DFT results

BaMn3O4 in No. 65 was studied in DFT (r2SCAN), where its theoretical band gap equals 0.00 eV. cubic perovskite O3PbSn in No. 221 was studied in GW (G₀W₀@r2SCAN), where its theoretical band gap equals 2.96 eV. In the lab, O3PbSn (Fd-3m) shows a band gap of 2.8 eV (powder, UV-vis diffuse reflectance). Within DD-r2SCANH, FGaS in No. 156 (at p = 1 GPa) is found to have a theoretical band gap of 5.72 eV. NaO6Sn2Y in No. 123 (keeping the NaLaSn2O6 lattice) was studied in HSEsol, where its theoretical band gap equals 2.90 eV. AlGaHgSe2Te2 in No. 5 was studied in evGW0@r2SCAN, where its theoretical band gap equals 2.14 eV. Within DFT (r2SCAN), Ti3Al in P63/mmc (+3.6% shear strain between [1-100] and [0001]) is found to have a theoretical band gap of 0.00 eV. Measurements on unstrained Ti3Al (P63/mmc) find a band gap of 0 eV (metallic, no gap). AgC2N3 in No. 62 (at p = 2 GPa) was studied in hybrid DFT (HSE06), where its theoretical band gap equals 4.96 eV. As3Ga4In3Sb4 in No. 160 (+1.2% (0001) biaxial strain) was studied in SG4, where its theoretical band gap equals 0.00 eV. AsPd5Pt in No. 123 (+0.75% (001) biaxial strain) was studied in r2SCAN+rVV10, where its theoretical band gap equals 0.00 eV. Within GLLB-SC, GeI3 in No. 148 (+3% (10-10) biaxial strain) is found to have a theoretical band gap of 3.33 eV. C18H10Cl2O2S2 in No. 2 (at p = 0.5 GPa) was studied in r2SCAN+D4, where its theoretical band gap equals 1.40 eV. Experiment gives C18H10Cl2O2S2 (P-1) at ambient pressure an optical gap of 2.08 eV (295 K, optical spectroscopy). Ge6Te8Ti in No. 148 was studied in r2SCAN50, where its theoretical band gap equals 2.94 eV. Within DFT (LDA), InSbSeTe2 in No. 160 is found to have a theoretical band gap of 0.00 eV. H8O12P2Zn3 in No. 14 was studied in DFT (r2SCAN), where its theoretical band gap equals 4.68 eV. Ni2Rh7 in No. 162 was studied in DFT (PBEsol), where its theoretical band gap equals 0.00 eV. S2SeTe2Zn5 in No. 8 was studied in hybrid DFT (HSE06), where its theoretical band gap equals 1.93 eV. Br in No. 12 (at p = 2 GPa) was studied in HSE06+D3(BJ), where its theoretical band gap equals 1.16 eV. Within hybrid DFT (HSE06), Zn2Ge3 in C2/m (on the lattice of Mg2Ge3) is found to have a theoretical band gap of 0.00 eV. AgF2H in No. 166 was studied in DFT (LDA), where its theoretical band gap equals 1.23 eV. Within DFT (PBEsol), Ag2Al2S3Te in No. 5 is found to have a theoretical band gap of 1.44 eV. TiSn3S7Se in R3m (-1% uniaxial strain along [0001]) was studied in evGW@r2SCAN, where its theoretical band gap equals 1.56 eV. Within DFT (r2SCAN), RuSi in P4/nmm is found to have a theoretical band gap of 0.00 eV. As measured, RuSi (P213) has a band gap of 0.26 eV (electrical transport). Within WC, Co5FeGe2 in No. 139 is found to have a theoretical band gap of 0.00 eV. cristobalite-type GeO2 in No. 92 was studied in GW (G₀W₀@HSE06), where its theoretical band gap equals 7.20 eV. In the lab, GeO2 (rutile, P42/mnm) shows a band gap of 4.68 eV (10 K, optical absorption). Within evGW@r2SCAN, O6SeY2 in No. 121 is found to have a theoretical band gap of 7.35 eV. Within HSE03, CoGe2 in No. 12 is found to have a theoretical band gap of 0.00 eV. As measured, CoGe2 (phase not stated) has a band gap of 0 eV (metallic, no gap). Within hybrid DFT (HSE06), Cd2Se3TeZn2 in No. 5 (+1% (001) biaxial strain) is found to have a theoretical band gap of 1.64 eV. MnTiSb2 in P-3m1 was studied in HSE12, where its theoretical band gap equals 0.00 eV. MnS2 in No. 186 (parallel spin configuration) was studied in DFT (LDA), where its theoretical band gap equals 0.00 eV. In experiments on MnS2 (Pa-3), the band gap is 2.0 eV (approximate value quoted from Zhou et al.). Co3Cu2Ru2 in No. 12 was studied in hybrid DFT (HSE06), where its theoretical band gap equals 0.00 eV. Within hybrid DFT (HSE06), Hg3MgS4 in No. 38 (+1.2% [001]/[010] shear strain) is found to have a theoretical band gap of 1.12 eV. AuNi2Zn in No. 123 (at p = 5 GPa) was studied in hybrid DFT (HSE06) (remark: doubtful: the cell isn't fully relaxed), where its theoretical band gap equals 0.00 eV.